Computed values

* indium monotelluride (P63/mmc), free-standing 2D crystal, thickness of 3 layers: PBE+D3 conduction band minimum below the vacuum level 4.1 eV
* Ba2Ti6O13 (C2/m), Cl atom occupying an O lattice site (ClO) (site 1 of 7), 3.85% Cl-doped: GGA-PBE a-axis length 15.40 angstrom, b 3.967 angstrom, lattice constant c 9.283 angstrom, average nearest-neighbor distance at the 2-coordinate dopant site 2.401 angstrom, relative variation of the volume per atom 3.284 %
* ordered Ge0.25Si0.75 (C2/m), (100) face, H-passivated thin film, t = 18.9 Å: LDA nucleus-to-nucleus film thickness excluding hydrogen atoms 16.46 angstrom, smallest separation between two non-hydrogen atoms 2.329 angstrom
* ordered In0.5Ga0.5Se0.5Te0.5, Ge atom occupying a Ga lattice site (GeGa) in a sheet, sublattice concentration 1/9: WC (remark: doubtful) net spin magnetisation per cell 0.500 μ_B, largest local spin magnetic moment μ_spin 0.095 μ_B
* ferroelectric LN, (11-20) face, thickness t = 10.4 Å: PET-OMat-S (machine-learned potential) surface energy 0.9 J/m2
* manganese phosphide (Pnma), (100) face, thickness t = 7.7 Å: WC near-Fermi-level density of states (DOS, window half-width ≈ 0.2 eV) 0.837 states/eV per atom, spin polarization near EF -8.91 %, largest local spin magnetic moment μ_spin 2.100 μ_B
* CsGaS2-mC16 (C2/c): r²SCAN V/N 32 Å^3/atom; vs experiment: volume 30.83 Å³/atom (diffraction)
* Pb2SSe (R-3m), (11-20) surface, 8.5 Å film: HSE ionization potential 5.0 eV
* AuCuSb (Pmm2), (010) face, thickness t = 14.7 Å: r²SCAN+SOC work function φ 4.9 eV
* ordered TiPtSi0.5Ge0.5 (P-4m2), Co atom occupying a Pt lattice site (CoPt), sublattice concentration 1/8: GGA-PBEsol (remark: doubtful) net spin magnetisation per cell 0.426 μ_B, largest local spin magnetic moment μ_spin 0.049 μ_B
* Sr2In2GaPb (P3m1), Al atom occupying a Ga lattice site (AlGa), sublattice concentration 1/4: GGA-PBE ΔE_sub 0.3 eV
* ordered In0.5Al0.5P (P3m1): GGA-PBEsol conduction-band effective mass 0.35 m₀